With hybrid DFT (HSE06), we obtain for In₄BP₅ [R3m, no. 160] a mean atomic volume of 22.9 Å3/atom. Calculations on Cu3Au-type PtCu₃ with mBEEF yield a mean atomic volume of 12.3 Å3/atom. Calculations on Na2LiTlCl6 [Fm-3m] with PET-OMat-S (machine-learned potential) yield a mean atomic volume of 26.7 Å3/atom. Calculations on Ca4N2HI [R-3m] with hybrid DFT (HSE06) yield a mean atomic volume of 19.4 Å3/atom. With SevenNet-l3i5 (machine-learned potential), we obtain for BeS [P4₂/mnm, no. 136] a mean atomic volume of 15.1 Å3/atom. Calculations on SnHg₄Se₅ [I4̄, no. 82] with DFT (PBEsol) yield a mean atomic volume of 30.3 Å3/atom. Calculations on Ba₂MgS₃ [Immm, no. 71] with SOGGA11 yield a mean atomic volume of 27.6 Å3/atom. With DFT (PBEsol), we obtain for LuCuO2 [R-3m] a mean atomic volume of 14.4 Å3/atom. Calculations on Cs₂SrH₄ [I4/mmm, no. 139] with revTPSS yield a mean atomic volume of 26.1 Å3/atom. Calculations on MgCd₃Pd₆Si₂ [R3m, no. 160] with PET-MAD-S 1.6 (machine-learned potential) yield a mean atomic volume of 16.4 Å3/atom. Calculations on AlB₂P₂Sb [P3m1, no. 156] with HISS yield a mean atomic volume of 16.5 Å3/atom. With HISS+SOC, we obtain for Zn₄SeTe₃ [I4̄2m, no. 121] a mean atomic volume of 27.0 Å3/atom. With SCAN0, we obtain for BeCdGeS₄ [I4̄, no. 82] a mean atomic volume of 20.7 Å3/atom. With DFT (PBEsol), we obtain for LaCuGa₃ [Fmm2, no. 42] a mean atomic volume of 18.6 Å3/atom. When LaCuGa3 (I4mm) is measured, the volume is 19.17 Å³/atom (293 K, diffraction). With PET-OMat-S (machine-learned potential), we obtain for Zr₃W₂ [I4/mmm, no. 139] a mean atomic volume of 19.8 Å3/atom. With DFT (r2SCAN), we obtain for Ga₅PAs₄ [I4̄m2, no. 119] (+1.6% biaxial strain in the (001) plane) a mean atomic volume of 22.6 Å3/atom. With DFT (r2SCAN), we obtain for HfMoSn₂S₈ [C2/m, no. 12] (-0.75% biaxial strain in the (010) plane) a mean atomic volume of 22.9 Å3/atom. Calculations on HfPt8 [I4/mmm] with DFT (PBEsol) yield a mean atomic volume of 15.4 Å3/atom. With DFT (r2SCAN), we obtain for Ta₃W [P2/m, no. 10] a mean atomic volume of 17.4 Å3/atom. With BEEF-vdW, we obtain for AgCuZn₂ [I4̄m2, no. 119] a mean atomic volume of 15.2 Å3/atom. With DFT (PBEsol), we obtain for Ni6Ga4MgAl [I4/mmm] a mean atomic volume of 12.1 Å3/atom. Calculations on Ni₂CuTi [I4/mmm, no. 139] with PET-OMat-S (machine-learned potential) yield a mean atomic volume of 12.1 Å3/atom. Calculations on Al4P3As [R-3m] with DFT (LDA) yield a mean atomic volume of 16.2 Å3/atom. With DFT (LDA), we obtain for TiMnCoSn [F4̄3m, no. 216] a mean atomic volume of 13.1 Å3/atom. With DFT (PBEsol), we obtain for Ba₃SrCl₈ [Pm3̄m, no. 221] a mean atomic volume of 30.5 Å3/atom. With HSEsol, we obtain for SnGe [C2/m] (at 2 GPa) a mean atomic volume of 27.0 Å3/atom. Calculations on BrF₅ [Cmc2₁, no. 36] (at 4.5 GPa) with HSE06+D3(BJ) yield a mean atomic volume of 12.7 Å3/atom. With hybrid DFT (HSE06), we obtain for Ag₂Ru₅ [I4/mmm, no. 139] a mean atomic volume of 14.4 Å3/atom. With DFT (PBEsol), we obtain for TlBiSe₂ [R3m, no. 160] a mean atomic volume of 29.1 Å3/atom. With DFT (LDA), we obtain for Hg₃S₂Se [C2, no. 5] a mean atomic volume of 21.0 Å3/atom. Calculations on ZrFeRhGa [F4̄3m, no. 216] with PET-OMAD-S (machine-learned potential) yield a mean atomic volume of 14.3 Å3/atom. With DFT (r2SCAN), we obtain for TlCuHfSe₃ [Cmcm, no. 63] a mean atomic volume of 23.9 Å3/atom.